How well do first-principles methods describe Pd13Tl9 (P-3m1)?

### Lattice constant c
| source | value | notes |
|---|---|---|
| DFT-r2SCAN | 5.713 Å | calculated |
| lab | 5.623 Å | diffraction |

### Volume
| source | value | notes |
|---|---|---|
| DFT-r2SCAN | 18.45 Å³/atom | calculated |
| lab | 17.76 Å³/atom | diffraction |

### Lattice constant a
| source | value | notes |
|---|---|---|
| DFT-r2SCAN | 9.057 Å | calculated |
| lab | 8.958 Å | diffraction |